Computed values

compound & space group & theory & volume [Å³ per atom] & experiment \\
\hline
Al2Cr4O9 & P-3c1 & HSE06 hybrid DFT & 9.2 & - \\
L21 Co2FeGa & - & r2SCAN meta-GGA & 11.4 & volume = 11.80 Å³/atom (diffraction) \\
Sn(PO4)(OH)·H2O & P-1 & r2SCAN meta-GGA & 11.0 & - \\
Ge34Sb5 & P-1 & r2SCAN+rVV10 & 24.1 & - \\